DFT results

Q: What does r2SCAN+D3 give for GdPt (space group Pnma)?
A: The volume is 22 Å³/atom.
Experiment gives it a volume of 22.25 Å³/atom (diffraction).

Task: estimate the SCAN result for Ba2YInSe5 (space group Cmc21, no. 36).
Answer: volume 30 Å³/atom
When it is measured, the volume is 29.37 Å³/atom (153 K, diffraction).

Q: What does revPBE give for spinel Fe2GeO4?
A: The volume is 11 Å³/atom.
When Fe2GeO4 (Fd-3m) is measured, the volume is 10.63 Å³/atom (diffraction).

Task: estimate the vdW-DF3-opt2 result for Ba3Dy2P4S16 (space group Pbcn, no. 60).
Answer: volume 24 Å³/atom
Measurements on it find a volume of 24.72 Å³/atom (293 K, diffraction).

Q: What does DFT (r2SCAN) give for HfPtSn (space group F-43m, no. 216)?
A: The volume is 21 Å³/atom.
In experiments on HfPtSn (F-43m), the volume is 20.94 Å³/atom (diffraction).

Task: estimate the RPBE result for K3Ta2AsSe11 (space group Cc, no. 9) (remark: it relaxed far from the starting structure).
Answer: volume 34 Å³/atom
Experiment gives K3Ta2AsSe11 (Cc) a volume of 27.78 Å³/atom (diffraction).

Task: estimate the RPBE result for Pb2O3 (space group P21/c, no. 14).
Answer: volume 17 Å³/atom
Measurements on Pb2O3 (P21/c) find a volume of 15.28 Å³/atom (diffraction).

Task: estimate the DFT (r2SCAN) result for lillianite (Pb3Bi2S6).
Answer: volume 26 Å³/atom
Measurements on it find a volume of 25.89 Å³/atom (diffraction).

Task: estimate the optB86b-vdW result for RbTi2(PO4)3 (space group R-3c).
Answer: volume 13 Å³/atom
Measurements on it find a volume of 12.97 Å³/atom (295 K, diffraction).

Task: estimate the PBE0 result for RbFeMo2O8 (space group P-3m1, no. 164).
Answer: volume 18 Å³/atom

Task: estimate the r2SCAN+D4 result for LuNiSi3 (space group Cmmm, no. 65).
Answer: volume 15 Å³/atom

Task: estimate the LAK result for inverse spinel MgIn2S4 (space group Imma, no. 74).
Answer: volume 23 Å³/atom
Experiment gives MgIn2S4 (Fd-3m) a volume of 21.80 Å³/atom (diffraction).

Task: estimate the r2SCAN+D4 result for Li2In2SiS6 (space group Cc, no. 9).
Answer: volume 22 Å³/atom
Measurements on it find a volume of 21.87 Å³/atom (296 K, diffraction).

Task: estimate the PET-OMat (a learned potential that was trained on PBE), at its own relaxed structure and not DFT's result for Heusler Mn2VAl (space group Fm-3m).
Answer: volume 12 Å³/atom

Q: What does vdW-DF3-opt2 give for NaCl-type BaTe?
A: The volume is 43 Å³/atom.
In experiments on BaTe (Fm-3m), the volume is 42.62 Å³/atom (diffraction).

Q: What does HSE06+D3 give for BiMnO3 (space group C2/c)?
A: The volume is 12 Å³/atom.

Task: estimate the r2SCAN+D3 result for C15 HfV2 (space group Fd-3m).
Answer: volume 16 Å³/atom
In experiments on it, the volume is 16.80 Å³/atom (diffraction).

Q: What does DFT (r2SCAN) give for tetragonal BiOCl?
A: The volume is 19 Å³/atom.
Experimentally, it has a volume of 18.59 Å³/atom (diffraction).

Task: estimate the RPBE result for sulvanite Cu3VS4 (space group P-43m, no. 215).
Answer: volume 21 Å³/atom
Experiment gives it a volume of 19.59 Å³/atom (diffraction).

Task: estimate the r2SCAN+rVV10 result for Bi2I4O13 (space group P212121, no. 19).
Answer: volume 15 Å³/atom
Experimentally, it has a volume of 15.62 Å³/atom (163 K, diffraction).

Task: estimate the RPBE result for LaCuOSe (space group P4/nmm, no. 129).
Answer: volume 19 Å³/atom
In the lab, it shows a volume of 18.19 Å³/atom (diffraction).

Q: What does HSEsol give for carlinite (Tl2S)?
A: The volume is 29 Å³/atom.
Measurements on it find a volume of 28.71 Å³/atom (diffraction).

Q: What does vdW-DF3-opt2 give for CsSCN (space group Pnma, no. 62)?
A: The volume is 25 Å³/atom.
Measurements on it find a volume of 26.31 Å³/atom (diffraction).

Q: What does hybrid DFT (HSE06) give for D024 TiPd3 (space group P63/mmc)?
A: The volume is 15 Å³/atom.
In the lab, TiPd3 (Pm-3m) shows a volume of 13.94 Å³/atom (diffraction).

Q: What does B3LYP give for orthorhombic IrSi?
A: The volume is 15 Å³/atom.
In the lab, it shows a volume of 13.99 Å³/atom (diffraction).

Task: estimate the DFT-PBE result for ZnTe.
Answer: volume 30 Å³/atom
Experimentally, it has a volume of 28.22 Å³/atom (diffraction).

Task: estimate the r2SCAN+D3 result for TlPbI3 (space group Cmcm).
Answer: volume 41 Å³/atom
Experimentally, it has a volume of 40.81 Å³/atom (diffraction).

Task: estimate the r2SCANh result for Na2ZnGe2Se6 (space group I4/mcm, no. 140).
Answer: volume 26 Å³/atom
Measurements on Na2ZnGe2Se6 (I4/mcm) find a volume of 25.62 Å³/atom (293 K, diffraction).

Task: estimate the r2SCAN+D3 result for Sr2(VO)3(SeO3)5 (space group Pnma, no. 62).
Answer: volume 14 Å³/atom
In experiments on Sr2(VO)3(SeO3)5 (Pnma), the volume is 14.57 Å³/atom (293 K, diffraction).

Q: What does rev-vdW-DF2 give for Cs2Cd3Te4 (space group Ibam, no. 72)?
A: The volume is 38 Å³/atom.
In experiments on it, the volume is 37.08 Å³/atom (diffraction).

Task: estimate the revTPSS result for Zn3In2S6 (space group P3m1).
Answer: volume 22 Å³/atom
In the lab, Zn3In2S6 (P3m1) shows a volume of 22.29 Å³/atom (diffraction).

Task: estimate the AM05 result for Tl2TeI6 (space group P21/c, no. 14).
Answer: volume 42 Å³/atom
In experiments on it, the volume is 40.12 Å³/atom (diffraction).